HSE06 predicts that ordered Cs₀.₅Na₀.₅Si (C2/c) has a calculated lowest direct bandgap of 1.86 eV.
PBE+U linear response, mean field gives FeMoCl₆ (Cc) (transition: Curie) a T_C^MFA (linear response) of 269 K.
r²SCAN+U+rVV10 predicts that NiMn2VO6 (P1) has a density ρ of 5.29 g/cm^3.
r2SCAN predicts that Th₂Zn₁₇ (R3̄m) has a total magnetic moment per atom of 0.00 Bohr magnetons per atom.
r2SCAN gives VCoH (Pmma) a maximum local magnetic moment of 1.15 μB, a μ_0M_s of 0.00 T, an absolute value of the spin polarization at E_F of 0.0 % and an energy by which FM order is favored over the best competing order of -13 meV per magnetic atom.
r²SCAN+U gives K₂Mn₃V₂O₈(OH)₂ (C2/m) a total magnetic moment per atom of 0.00 Bohr magnetons per atom.
r2SCAN predicts that Sr₂CaRuO₆ (P2₁/c) has an enthalpy of formation of -2.41 eV atom⁻¹.
the Hubbard-I limit (on PBEsol, with multiplets scaled to measurement) predicts that EuTiTaO₆ (Cm) has a Hubbard-I lanthanide valency of 3 and an E_CT (VB → 4f) of 3.32 eV.
r²SCAN+U predicts that Cs₄NiO₂Br₃ (P2₁/m) has a density ρ of 3.87 g/cm^3 and an E_hull (compound itself excluded from the hull) of 36 meV/atom.
r²SCAN+rVV10 gives Ba₃N (P6₃/mcm) an enthalpy of formation of -0.48 eV atom⁻¹.
PBE gives GdIr₆SnB₂ (P4/mmm) a calculated energy band gap of 0.00 eV.
Experiment gives Li2C2O4 (P21/c) a formation enthalpy of -1375 kJ/mol, or -1.782 eV/atom (powder, 298.15 K, solution calorimetry). r2SCAN predicts that Li₂C₂O₄ (P2₁/c) has an enthalpy of formation of -1.71 eV atom⁻¹.